Simulation summary

InAsS₃Se (P1, no. 1) was studied in MGGAC, where its theoretical band-gap energy equals 2.4 eV. As measured, BP (F-43m) has a band gap of 2.2 eV (powder, optical spectroscopy). wurtzite BP (P63mc) was studied in DFT-HSE06, where its theoretical band-gap energy equals 1.8 eV. BiRhS (P2₁3, no. 198) was studied in DFT-HSE06, where its theoretical band-gap energy equals 1.0 eV. Within DFT-HSE06, ordered Sc₀.₅Al₀.₅N (R3̄m, no. 166) (+2.25% [11̄00]/[112̄0] shear strain) is found to have a theoretical band-gap energy of 1.9 eV. Within DFT-HSE06, V2Al3 (C2/m) (+2% uniaxial strain along [001]) is found to have a theoretical band-gap energy of 0.0 eV. PtSnS₂Se₂ (Cm, no. 8) was studied in HSE03, where its theoretical band-gap energy equals 0.8 eV. Within HISS, TaNb₅AsBi₅ (Imm2, no. 44) is found to have a theoretical band-gap energy of 0.0 eV. Within r²SCANh, GaNaFr₂Cl₆ (Fm3̄m, no. 225) is found to have a theoretical band-gap energy of 4.1 eV. Within HSE12s+SOC, WIr2In (P4/mmm) is found to have a theoretical band-gap energy of 0.0 eV. In₃AgAs₂S₂ (P4̄m2, no. 115) (at a pressure of 3 GPa) was studied in rSCAN, where its theoretical band-gap energy equals 0.3 eV. Al₇Ru (P4/mmm, no. 123) was studied in DFT-HSE06, where its theoretical band-gap energy equals 0.0 eV. Within HISS, Sr2GaAl (R3m) is found to have a theoretical band-gap energy of 0.0 eV. Mo₂Nb (Cmme, no. 67) was studied in DFT-HSE06, where its theoretical band-gap energy equals 0.0 eV. Y₃Si₂ (R3̄m, no. 166) was studied in HSEsol, where its theoretical band-gap energy equals 0.0 eV. Within PBEsol+U, NbZnLaCaO₆ (P1, no. 1) is found to have a theoretical band-gap energy of 3.6 eV. TiHfO (P3m1, no. 156) was studied in DFT (LDA), where its theoretical band-gap energy equals 0.0 eV.